Simulation summary

Compound; Space group; System; Theory; Remark; Result; experiment
chalcopyrite copper gallium sulfide; -; -; r²SCAN; doubtful; "mean high-frequency relative permittivity 7.425; mean long-wavelength refractive index 2.725"; electronic permittivity = 6.15 (chalcopyrite), refractive index = 2.67 (chalcopyrite)
antifluorite Rb2Te; Fm-3m; neutral Rb vacancy, 24-atom cell; GGA-PBEsol; -; "net spin magnetic moment per cell 1 Bohr magnetons; largest atomic spin magnetic moment 0.072 Bohr magnetons"; -
Si₃CGe₂; Cm; neutral germanium interstitial, 36-atom supercell; GFN1-xTB (tight binding); -; density of states within about 0.4 eV of the Fermi energy 0.089 states/eV per atom; -
beta-molybdenum digermanide; -; -; GGA-PBEsol; -; "density of states within about 0.2 eV of the Fermi energy 0.233 states/eV per atom; average band velocity magnitude at E_F 3.982 10⁵ m/s"; -
Mg₄Se₃S; Pm3̄m; -; GGA-PBE; -; "computed width of the largest electronic gap close to E_F 1.880 eV; computed HOMO-LUMO gap 1.880 eV"; -
alpha-quartz SiO2; P3221; (0001) surface, 5.5 Å film; rSCAN; -; ionization energy 8.6 eV; SiO2 (amorphous): ionisation energy = 9.4 eV
BaMg2Zn2Si3; P-4m2; neutral Zn vacancy, 32-atom cell; GGA-PBEsol; -; "average outward relaxation of the first-neighbor shell around the defect 0.073 Å; largest displacement magnitude among host-lattice atoms 0.178 Å"; -
RuNiSi4; R-3m; (11-20) surface, 7.7 Å film; GGA-PBEsol; -; surface energy σ 1.5 J m-2; -
HgTe; F-43m; (110) surface, 9.4 Å film; HSE; -; computed E_gap 1.2 eV; bulk HgTe (zincblende, F-43m): band gap = 0.0 eV (298 K, zero-gap, direct)
HfZr2TiO8; P-42m; -; HSE; -; "computed width of the largest electronic gap close to E_F 5.087 eV; computed HOMO-LUMO gap 5.087 eV"; -
Al2BN3; Cmc21; -; LDA; doubtful: it includes the strain energy of another functional's geometry; mixing energy relative to AlN and BN in the P63mc structure 149.9 meV per atom; -
wurtzite gallium nitride; P6₃mc; (101̄0) facet, 11.0 Å slab; LDA; doubtful: it includes the strain energy of another functional's geometry; surface energy σ 1.9 J m-2; -
Al₄PAs₃; Pmm2; neutral aluminum vacancy defect (next to 4 As), -2.4% biaxial (001) strain, 32-atom supercell, elemental reference states; GGA-PBE; doubtful: it includes the strain energy of another functional's geometry; energy of formation 3.5 eV; -
Ga₂TeS; R3m; -; HSE06@PBE; -; computed E_g (direct) 1.127 eV; -
TlGaGe₂Te₂; R3m; neutral gallium vacancy defect, 24-atom host supercell, chemical potentials taken from the elemental phases; PET-OMat-S+D3(BJ) (machine-learned potential); -; energy of formation 2.0 eV; -
B2 nickel monoaluminide; Pm3̄m; (110) facet, 12.2 Å slab; GGA-PBEsol; -; "mean nearest-neighbour distance 2.447 Å; separation of the film's two opposite outermost atomic planes 10.30 Å; shortest interatomic distance 2.387 Å"; -
K₂HCl; R3̄m; (112̄0) facet, 6.4 Å slab; r²SCAN; doubtful: it includes the strain energy of another functional's geometry; surface energy σ 0.3 J m-2; -
K₂AuBi; Cmcm; -; GGA-PBE; -; "density ρ 5.446 g/cm³; mean nearest-neighbour distance 3.173 Å; lattice parameter a 10.86 Å; lattice parameter b 7.923 Å; c-axis length 6.863 Å; average distance d_avg from Au to the 2 nearest atoms 2.780 Å"; a = 10.632 Å (single crystal, single-crystal X-ray diffraction, on the paper's own axes)
Ge₄STe₃; Pm; arsenic-for-tellurium substitution (site 2 of 3), 8.33% As substitution; GGA-PBEsol; -; "lattice parameter a 4.160 Å; lattice parameter b 4.033 Å; c-axis length 11.64 Å; ⟨d⟩ from the doped site to its 6 NNs 2.726 Å; lattice volume change on a per-atom basis -2.072 %"; -
Na₂CoRuO₄; C2/m; (010) facet, 4.5 Å slab; GGA-PBE; doubtful; "density of states within about 0.2 eV of the Fermi energy 0.474 states/eV per atom; spin polarisation of the electronic states near the Fermi level -55.58 %"; -
MgZnSe₂; R3̄m; indium-for-zinc substitution, 1 out of 7; GGA-PBE; -; "lattice parameter a 3.878 Å; c-axis length 19.01 Å; ⟨d⟩ from the doped site to its 6 NNs 2.797 Å; lattice volume change on a per-atom basis 2.270 %"; -
CdZn₂S₃; I4̄m2; (100) facet, 7.9 Å slab; HSE; -; computed E_gap 3.0 eV; -
TaNbW₂Se₆S₂; Pm; -; r²SCAN+rVV10; doubtful: it includes the strain energy of another functional's geometry; E_form -0.8 eV atom⁻¹; -
BiSb₃Se₂Te₃S; -; sheet; GGA-PBEsol; doubtful; CBM depth below vacuum 4.5 eV; -